First-principles data

Within GGA-PBEsol, the (10-10) surface plane of MgPdO<sub>2</sub> [R-3m, #166] (d<sub>slab</sub> = 3.5 Å) is found to have an average distance from each atom to its closest neighbor of 1.998 Å, a vertical distance between the film's topmost and bottommost nuclei of 2.775 Å and a shortest interatomic contact of 1.966 Å.
Within PBE+D3, the (0 0 1) surface plane of ordered InP<sub>0.5</sub>As<sub>0.5</sub> [P2<sub>1</sub>3, #198] (d<sub>slab</sub> = 11.1 Å) is found to have an E<sub>vac</sub> − E<sub>VBM</sub> of 4.91 eV.
A freestanding sheet of Sb<sub>2</sub>SeTe<sub>2</sub> [R3m, #160] (1 layer thick) was studied in r²SCAN (remark: doubtful), where its E<sub>vac</sub> − E<sub>VBM</sub> equals 5.57 eV.
L12 TaCo<sub>3</sub> [Pm-3m, #221] was studied in GGA-PBE, where its volume per atom equals 12.1 Å³ per atom. When TaCo3 (Pm-3m) is measured, the volume is 12.36 Å³/atom (diffraction).
A thin film exposing the (101) face of ZnGa<sub>2</sub>S<sub>4</sub> (film thickness ~9 Å, plane indexed on the ordered lattice, Te replacing the outermost S atoms) was studied in HSE06@PBE, where its calculated E<sub>g</sub>^dir equals 2.407 eV.
Within LDA, a freestanding sheet of PtS<sub>2</sub> [P-3m1, #164] (4 monolayers) (remark: doubtful: the gap is so narrow that the bands may be inverted) is found to have a harmonic mean of the directional hole effective masses of 1.883 m0.
Within GGA-PBEsol, Pd [Fm-3m] is found to have a volume per atom of 14.5 Å³ per atom. Experiment gives it a volume of 14.75 Å³/atom (diffraction).
A thin film exposing the (10-10) face of LiCl (thickness ~14 Å, Br replacing the outermost Cl atoms) was studied in GGA-PBE, where its calculated E<sub>g</sub>^dir equals 4.830 eV.